Cs3Bi2Br9 (P-3m1): theory against experiment

Volume. Calculations give 39.46 Å³/atom with r2SCAN0, 42.37 Å³/atom with SevenNet-l3i5 (machine-learned potential), 37.17 Å³/atom with HSE06+D3, 41.83 Å³/atom with vdW-DF2, 37.99 Å³/atom with PBEsol, 42.15 Å³/atom with PBE, 38.38 Å³/atom with r2SCAN+D3, 39.55 Å³/atom with LAK, 35.06 Å³/atom with LDA, 39.62 Å³/atom with r2SCANh, 39.7 Å³/atom with r2SCAN, 39.69 Å³/atom with revPBE+D3, 47.04 Å³/atom with revPBE and 41.18 Å³/atom with PBE0. Experiment gives 38.79 Å³/atom (diffraction).

Lattice constant a. Calculations give 8.134 Å with revTPSS, 8.01 Å with LAK, 7.896 Å with r2SCAN+rVV10, 7.688 Å with LDA, 8.035 Å with r2SCAN, 7.984 Å with SCAN, 7.912 Å with PBEsol, 8 Å with r2SCAN-L, 8.147 Å with HSE06, 8.206 Å with PBE, 7.865 Å with HSE06+D3, 8.15 Å with AM05, 8.022 Å with r2SCAN0 and 8.149 Å with PBE0. In the lab it is 7.972 Å (diffraction), 7.956 Å (powder XRD), 7.967 Å (layered vacancy-ordered perovskite, 300 K, powder XRD) and 7.98 Å (powder X-ray diffraction).

Bulk modulus. Calculations give 16 GPa with r2SCAN+rVV10. Experiment gives 12 GPa (powder, synchrotron XRD in diamond anvil cell).

Static dielectric constant. Calculations give 9.5 with r2SCAN+rVV10 and 9.52 with r2SCAN and r2SCAN+rVV10. Measurements give 11.75 (single crystal).

Highest zone-center phonon (calculated without LO-TO splitting). Calculations give 189.8 cm⁻¹ with r2SCAN, 195 cm⁻¹ with r2SCAN+rVV10 and 187.6 cm⁻¹ with PBEsol. Measurements give 190 cm⁻¹ (vacancy-ordered layered perovskite, 300 K, Raman spectroscopy) and 192 cm⁻¹ (trigonal (I), powder, 300 K, Raman).

Density. Calculations give 4.58 g/cm³ with r2SCAN, 4.82 g/cm³ with r2SCAN+rVV10, 4.32 g/cm³ with PBE, 4.427 g/cm³ with HSE06, 4.795 g/cm³ with PBEsol and 4.9 g/cm³ with HSE06+D3. Measurements give 4.65 g/cm³.

Band gap. Calculations give 2.88 eV with r2SCAN, 2.39 eV with PBEsol, 2.62 eV with PW91, 2.61 eV with PBE, 7.42 eV with LC-ωPBE, on the r2SCAN+rVV10 structure, 2.17 eV with LDA, 3.98 eV with PBE0, 2.81 eV with r2SCAN+D3, 3.11 eV with HSE06@PBE, 3.38 eV with r2SCANh, 2.81 eV with revPBE, 3.13 eV with HSE06, 2.83 eV with RPBE and 3.51 eV with TASK, on the r2SCAN+rVV10 structure. Experiment gives 2.58 eV (optical gap, layered vacancy-ordered triple perovskite, powder, 300 K, diffuse reflectance), 2.56 eV (undoped) and 2.5 eV.

Lattice constant c. Calculations give 9.938 Å with MS2, 10.03 Å with PBE0, 10.43 Å with BLYP, 9.855 Å with optB88-vdW, 9.841 Å with rev-vdW-DF2, 9.798 Å with r2SCAN+rVV10, 9.944 Å with revPBE+D3, 9.875 Å with r2SCAN+D4, 9.884 Å with SCAN, 9.935 Å with r2SCAN, 9.81 Å with PBEsol, 9.591 Å with LDA, 10.12 Å with PBE and 9.87 Å with rVV10. Experiment gives 9.858 Å (trigonal (I), 300 K, powder XRD) and 9.842 Å (layered vacancy-ordered perovskite, 300 K, powder XRD).